First-principles data

At the MACE-MPA-0 (machine-learned potential) level, BaGaP2O8 (space group C2/m) shows a ΔH_f of -2.45 eV per atom.
At the DFT (r2SCAN) level, Nb5Ag (space group Cmmm) (+1.6% strain applied along the [001] axis) shows a longest Ag bond length in the first coordination shell of 3.425 angstrom and an average lateral strain of -0.594 %.
At the DFT (r2SCAN) level, TaCrW2C3 (space group R3m) (at 12 GPa) shows a DOS within ~0.2 eV of E_F of 0.489 states/eV per atom.
At the rVV10 level, Nb5CoRu5Pt (space group Imm2) shows a DOS within ~0.4 eV of E_F of 0.932 states/eV per atom.
According to TM, CrPd3 (space group I4/mmm) has an average volume per atom of 14.4 Å^3/atom.
At the rSCAN level, ZnAl4P4S (space group R3m) shows a harmonic mean of the directional hole effective masses of 0.469 m₀.
According to PET-OMat-S (machine-learned potential), PuGa (space group I4/mmm) has an average volume per atom of 21.8 Å^3/atom.
At the PET-OMat-S (machine-learned potential) level, WB2 (space group R-3m) shows a bulk modulus B of 311 GPa. In experiments on WB2 (P63/mmc), the bulk modulus is 349 GPa (powder, ultrasonic).
At the vdW-DF-C09 level, Nb ([110]–[001] shear strain: +5.4%) shows a DOS within ~0.2 eV of E_F of 1.499 states/eV per atom and a ⟨v_F⟩ of 5.635 10⁵ m/s.
At the r²SCAN+D4 level, CBr4N2S3 (space group Pna21) (at 3 gigapascals) shows a harmonic mean of the directional hole effective masses of 2.133 m₀.
According to DFT (r2SCAN), Cu3NS4 (space group I-42m) (in the Cu3BS4 lattice) has a DOS within ~0.2 eV of E_F of 0.307 states/eV per atom.
According to HSE03, LaYFe2CSi2 (space group Cm) has a DOS within ~0.2 eV of E_F of 0.300 states/eV per atom.
According to DFT (PBEsol), LiNbO3-type ZnSnO3 (under biaxial strain of -0.75% in the (11-20) plane) has a harmonic mean of the directional hole effective masses of 2.341 m₀, an E(ε) − E(0) of 1.283 meV per atom and a mean in-plane stress σ_∥ (positive = tensile) of -2.189 GPa.
According to DFT-LDA, Sr2PbO4-type Cd2SnO4 (remark: doubtful: it includes the strain energy of another functional's geometry) has a ΔH_f of -1.65 eV per atom.
According to DFT (r2SCAN), Mn3AsCl2Br (space group Pm) (on the lattice of Cd3AsCl2Br) has a largest single-site spin moment (m_max) of 4.533 μB.
At the DFT-LDA level, Zr2FeIr (space group P4/mmm) (120° spiral magnetic order) shows a DOS within ~0.4 eV of E_F of 0.787 states/eV per atom and a largest single-site spin moment (m_max) of 1.045 μB.
At the DFT (PBEsol) level, CsTiSe2 (space group C2/c) shows a magnetic moment per atom of 0.25 μB/atom.
At the DFT (PBEsol) level, Nb2Co2GaAs (space group I-42d) shows an average volume per atom of 14.9 Å^3/atom.
At the DFT (r2SCAN) level, PtZnC4N4 (space group P42/mcm) (at 3 gigapascals) shows an electron effective mass of 1.58 m₀.
According to LAK, D03 Ni3Sn has a DOS within ~0.2 eV of E_F of 0.724 states/eV per atom and a ⟨v_F⟩ of 4.579 10⁵ m/s.
At the evGW0@r²SCAN level, B4BiAsSb2 (space group Amm2) (under biaxial strain of +1.6% in the (001) plane, other dimensions fixed) shows a theoretical electronic band gap of 0.95 eV.
According to SCAN, half-Heusler YNiSb has a theoretical E_g^dir of 1.352 eV.
At the EV93 level, NbPt2Se4Te2 (space group Cm) (+0.5% strain applied along the [010] axis) shows a DOS within ~0.2 eV of E_F of 0.471 states/eV per atom.
According to DFT (r2SCAN), In3Al2N2P3 (space group R3m) (under biaxial strain of -1% in the (0001) plane) has an average volume per atom of 19.0 Å^3/atom.
According to HISS+SOC, TiMo15 (space group Pm-3m) has an average volume per atom of 15.3 Å^3/atom.
At the hybrid DFT (HSE06) level, YPd4Cu2Si (space group R-3m) (under biaxial strain of -0.75% in the (0001) plane) shows a DOS within ~0.2 eV of E_F of 0.362 states/eV per atom, an E(ε) − E(0) of 1.108 meV per atom and a mean in-plane stress σ_∥ (positive = tensile) of -1.676 GPa.
According to AM05, Lu2SSe2 (space group Immm) (+1% uniaxial strain along [001]) has a harmonic mean of the directional hole effective masses of 0.332 m₀.
At the PET-OMat-S (machine-learned potential) level, Mn3Pb (space group Pm-3m) (remark: not the ground state) shows a Voigt–Reuss–Hill shear modulus of 36.60 GPa, a Young's modulus (Voigt–Reuss–Hill average) of 82.40 GPa, a C11 of 66.39 GPa, a C12 of 21.86 GPa, a C44 of 51.06 GPa and a ν_VRH of 0.126.
At the SOGGA level, Fe5PtPd3Ni (space group P4mm) shows a magnetic moment per atom of 1.63 μB/atom.
At the WC level, WCoSi (space group F-43m) shows a DOS within ~0.2 eV of E_F of 1.411 states/eV per atom and a ⟨v_F⟩ of 2.225 10⁵ m/s.
According to DFT (r2SCAN), ordered Mg0.5Zn1.5BeTe3 (space group P3m1) has a ΔH_f of -0.57 eV per atom.
According to DFT-LDA, IrNi3Cu4 (space group Cmm2) (remark: doubtful: it includes the strain energy of another functional's geometry) has a ΔH_f of 0.10 eV per atom.